formula & space group & case & experiment & method & result \\
\hline
SrRhAl2 & #63 & - & - & PBE & density 4.58 g/cm³; cohesive energy 4.17 eV/atom; states at Fermi level 0.55 per eV per atom \\
Lu2SbSe2I5 & #6 & - & - & HSE06 & calculated least direct gap 1.70 eV \\
LiSr2IrO6 & #87 & - & - & r2SCAN & largest atomic moment 0.76 μB; magnetisation 0.19 T; size of the spin polarisation at Fermi level 98 %; lead of parallel spins over the best other order 3 meV per magnetic atom \\
Mo4O11 & Pnma & - & Mo4O11 (mP60, P21/c): formation enthalpy -2834 kJ/mol (single crystal, 298.15 K, derived from peritectic phase equilibrium) & r2SCAN+U & formation energy -1.92 eV/atom \\
BaZn & #63 & - & - & r2SCAN & formation energy -0.18 eV/atom \\
Cu3AsSe4 & I-42m & - & density 5.61 g/cm³ & r2SCAN+rVV10 & density 5.72 g/cm³; energy above competing phases -17 meV/atom; cohesive energy 3.46 eV/atom; states at Fermi level 0.22 per eV per atom \\
AgCN & #160 & - & - & r2SCAN+rVV10 & calculated band gap 3.10 eV \\
BiHf2TaO8 & #3 & - & - & r2SCAN & density 9.39 g/cm³; energy above competing phases 55 meV/atom; cohesive energy 6.87 eV/atom \\
CsMnVO4 & #166 & - & - & r2SCAN+U & net magnetic moment 0.00 μB/atom \\
Ta4MoCN4 & #38 & - & - & r2SCAN+rVV10 & formation energy -1.17 eV/atom \\
Co3Ni4H3 & #146 & - & - & r2SCAN & density 8.54 g/cm³; energy above competing phases 70 meV/atom; cohesive energy 3.93 eV/atom; states at Fermi level 0.57 per eV per atom \\
NiCu6Zn & #123 & - & - & r2SCAN & volume 11.5 Å³/atom \\
Cs2TlGaF6 & #164 & - & - & HSE06 & calculated band gap 5.61 eV \\
CeTi2N4 & #63 & - & - & PBE & density 6.11 g/cm³; energy above competing phases 54 meV/atom; cohesive energy 6.53 eV/atom; states at Fermi level 0.10 per eV per atom \\
zincblende CoO & #216 & - & CoO (Fm-3m): density 6.44 g/cm³ (single crystal, 298 K), cohesive energy 911.8 kJ/mol (standard enthalpy of atomisation at 298 K) & r2SCAN & density 5.46 g/cm³; energy above competing phases 75 meV/atom; cohesive energy 4.90 eV/atom \\
LiYPt2P2 & #164 & - & - & r2SCAN & calculated band gap 0.00 eV \\
TlAlO2 & #155 & - & - & r2SCAN & net magnetic moment 0.00 μB/atom \\
MgNiFe2O6 & #148 & - & - & r2SCAN+rVV10 & largest atomic moment 3.69 μB; magnetisation 0.00 T; lead of parallel spins over the best other order -238 meV per magnetic atom \\
CsPbBr3 & #12 & - & - & DD-RSH-CAM with spin-orbit coupling & calculated excess of the least direct gap over the band gap by DD-RSH-CAM 0.10 eV \\
SrGd2Fe2O7 & #139 & - & - & r2SCAN+U & net magnetic moment 0.00 μB/atom \\
NaAg2TaTe4 & #111 & - & - & r2SCAN & calculated band gap 1.27 eV \\
YbCuP & #194 & - & - & r2SCAN & shear modulus 60 GPa; Young's modulus 147 GPa \\
CoFeVO5 & P-1 & - & - & r2SCAN+U & volume 11.3 Å³/atom \\
FeRuIr & #38 & - & - & r2SCAN & density 14.51 g/cm³; energy above competing phases 118 meV/atom; cohesive energy 6.04 eV/atom; states at Fermi level 0.67 per eV per atom \\
Ca2Fe3O8 & #5 & - & - & r2SCAN & largest atomic moment 3.66 μB; magnetisation 0.00 T; lead of parallel spins over the best other order -80 meV per magnetic atom \\
Ba2MnSbO6 & #166 & - & - & PBE+U & volume 15.1 Å³/atom \\
K2HfF6 & Cmcm & - & - & r2SCAN & net magnetic moment 0.00 μB/atom \\
PbSiO3 & #14 & - & PbSiO3 (P2/c): volume 14.93 Å³/atom (diffraction) & r2SCAN & volume 15.5 Å³/atom \\
layered LiCrO2 & R-3m & transition: Néel & Curie-Weiss temperature -620 K (from the magnetic susceptibility) & r2SCAN linear response & Curie-Weiss temperature by linear response -359 K \\
SmZrF7 & #4 & - & - & PBEsol & energy to lift an f electron into the empty bands, in the Hubbard-I limit 8.3 eV \\
ErCrO4 & #141 & - & - & PBE & formation energy -2.65 eV/atom \\
AgBiSeCl2 & #63 & - & - & r2SCAN+rVV10 & density 6.21 g/cm³; energy above competing phases 1 meV/atom; cohesive energy 2.98 eV/atom \\